{"formula": "Zn7STe6", "sg": "R-3m, No. 166", "xc": "DFT-r2SCAN", "formation energy [eV per atom]": -0.26}
{"formula": "Co2B", "sg": "I4/mcm", "case": "+1.2% biaxial strain in the (001) plane", "xc": "PET-OMat-S (machine-learned potential)", "energy relative to the unstrained cell [meV/atom]": 3.363, "mean in-plane stress, positive in tension [GPa]": 5.053}
{"formula": "La2AuCu", "sg": "Pmc21", "xc": "BLYP", "remark": "doubtful: it includes the strain energy of another functional's geometry", "formation energy [eV per atom]": -0.55}
{"formula": "aluminum tetraoxycarbide (Al4CO4)", "sg": "Cmc21, No. 36", "case": "+2.25% shear deformation between [010] and [100]", "experiment": "unstrained Al4CO4 (orthorhombic): refractive index 1.985 (at 589 nm, least principal value)", "xc": "DFT-r2SCAN", "onset of strong absorption (10 per μm) [eV]": 5.652, "reflectance at 589 nm [%]": 8.339, "refractive index at 589 nm": 1.812, "extinction coefficient at 589 nm": 0.000, "refractive index at 193 nm": 2.276, "extinction coefficient at 193 nm": 0.395}
{"formula": "Sr2Au6Sn", "sg": "C2/m, No. 12", "xc": "DFT-HSE06", "computed band gap [eV]": 0.00}
{"formula": "ZnNiO2", "sg": "Pmmm", "xc": "DFT-PBEsol", "electron effective mass [electron masses]": 1.07}
{"formula": "BaSrSbI", "sg": "R3m, No. 160", "xc": "r²SCAN+rVV10+SOC", "electron effective mass [electron masses]": 0.39}
{"formula": "TiFeB2", "sg": "P21/c, No. 14", "xc": "DFT-r2SCAN", "density of states within about 0.4 eV of the Fermi level [states/eV per atom]": 0.420, "spin polarisation near the Fermi level [%]": -1.40, "largest spin moment on one atom [μB]": 2.356}
{"formula": "Mn4PdPtNi4", "sg": "P4/m, No. 83", "xc": "DFT-PBEsol", "density of states within about 0.2 eV of the Fermi level [states/eV per atom]": 0.624, "spin polarisation near the Fermi level [%]": 30.08, "largest spin moment on one atom [μB]": 3.397, "magnetocrystalline anisotropy per volume (positive for an easy axis) [MJ/m³]": 2.811, "orbital moment of the most magnetic element [μB]": 0.023, "shear modulus (Hill average) [GPa]": 75.05}
{"formula": "Bi2Se2Te", "sg": "R3m, No. 160", "case": "+3% (0001) biaxial strain, out-of-plane dimension fixed", "experiment": "unstrained Bi2Se2Te (alloy, R-3m): band gap 0.25 eV (ARPES at 10-80 K)", "xc": "evGW0@r²SCAN", "computed smallest direct gap [eV]": 0.782}
{"formula": "AuAlSTe", "sg": "I212121", "xc": "vdW-DF3-opt2", "remark": "doubtful: it includes the strain energy of another functional's geometry", "formation energy [eV per atom]": -0.41}
{"formula": "Mo5Ru", "sg": "C2/m, No. 12", "xc": "DFT-r2SCAN", "formation energy [eV per atom]": 0.27}
{"formula": "NbMoN2", "sg": "P-6m2, No. 187", "xc": "optB88-vdW", "lowest optical phonon at the zone centre (negative if imaginary) [cm⁻¹]": 173.4}
{"formula": "Cd3HgZn4S8", "sg": "R3m", "xc": "PET-OMat-S (machine-learned potential)", "volume [Å³ per atom]": 23.2}
{"formula": "hafnium oxide (HfO2)", "sg": "P42/nmc, No. 137", "case": "+1.6% [110] uniaxial strain", "xc": "DFT-HSE06", "remark": "doubtful: the result may have an error that comes from the set-up or the analysis", "electron effective mass [electron masses]": 0.79}
{"formula": "VWAl", "sg": "P3m1, No. 156", "xc": "DFT-HSE06", "remark": "doubtful: it includes the strain energy of another functional's geometry", "formation energy [eV per atom]": -0.23}
{"formula": "Cs2WF5", "sg": "P4/mmm, No. 123", "xc": "DFT-r2SCAN", "density [g/cm³]": 5.066, "mean distance to the nearest neighbour [Å]": 2.315, "lattice constant c [Å]": 4.190}
{"formula": "PdGeTe3", "sg": "C2/m, No. 12", "xc": "MVS", "computed smallest direct gap [eV]": 0.713}
{"formula": "ReSnTeS2Se", "sg": "Cm, No. 8", "case": "+3% (010) biaxial strain, out-of-plane dimension fixed", "xc": "HISS", "computed band gap [eV]": 0.00}
{"formula": "Pd7Cu2", "sg": "C2/m, No. 12", "xc": "MACE-MPA-0 (machine-learned potential)", "remark": "without LO-TO splitting", "highest zone-center phonon [cm⁻¹]": 198}
{"formula": "MnFe2PtNi4", "sg": "P4/mmm, No. 123", "xc": "DFT-PBEsol", "magnetic moment [μB per atom]": 1.36}
{"formula": "Mg3Zn3S5Se", "sg": "P1, No. 1", "case": "+2.4% [100] uniaxial strain", "xc": "mBJ", "computed smallest direct gap [eV]": 4.028}
{"formula": "PdCrO4", "sg": "Cmmm", "case": "spins 120° spiral", "xc": "AM05", "remark": "doubtful: it includes the strain energy of another functional's geometry", "energy relative to the parallel start [meV per Cr atom]": 11.72}
{"formula": "TaCo5", "sg": "P-62m, No. 189", "xc": "DFT-r2SCAN", "density of states within about 0.2 eV of the Fermi level [states/eV per atom]": 0.953, "spin polarisation near the Fermi level [%]": -43.30, "largest spin moment on one atom [μB]": 1.461}
{"formula": "MnPtCoGe", "sg": "F-43m", "xc": "RPA@PBEsol", "remark": "doubtful: it includes the strain energy of another functional's geometry", "formation energy [eV per atom]": -0.28}
{"formula": "Zr2Au4Zn3", "sg": "C2/m, No. 12", "xc": "AM05", "remark": "doubtful: it includes the strain energy of another functional's geometry", "formation energy [eV per atom]": -0.37}
{"formula": "Ga2Al2NSb3", "sg": "P3m1, No. 156", "xc": "DFT (LDA)", "density of states within about 0.2 eV of the Fermi level [states/eV per atom]": 0.127}
{"formula": "Nb2AlC MAX phase", "sg": "P63/mmc, No. 194", "experiment": "band gap 0 eV (MAX phase, a metal, no gap)", "xc": "DFT-HSE06", "computed band gap [eV]": 0.00}
{"formula": "CsCaP", "sg": "P4/nmm, No. 129", "xc": "MACE-MPA-0 (machine-learned potential)", "elastic constant C44 [GPa]": 9.03, "Poisson's ratio (Hill average)": 0.291, "longitudinal speed of sound in a polycrystal [km/s]": 3.745, "transverse speed of sound in a polycrystal [km/s]": 2.034, "elastic Debye temperature [K]": 208.6}
{"formula": "MnAl2GeO6", "sg": "R3, No. 146", "case": "lattice parameters set to MnAl2SnO6 values", "xc": "DFT-HSE06", "mean distance to the nearest neighbour [Å]": 1.925, "mean distance from the Ge site to its 6 nearest neighbours [Å]": 1.934}
{"formula": "Cu3ZnTe4", "sg": "P-43m, No. 215", "xc": "DFT-r2SCAN", "formation energy [eV per atom]": -0.12}
{"formula": "BaNi4InO7", "sg": "F-43m, No. 216", "xc": "MACE-MPA-0 (machine-learned potential)", "remark": "without LO-TO splitting", "highest zone-center phonon [cm⁻¹]": 460}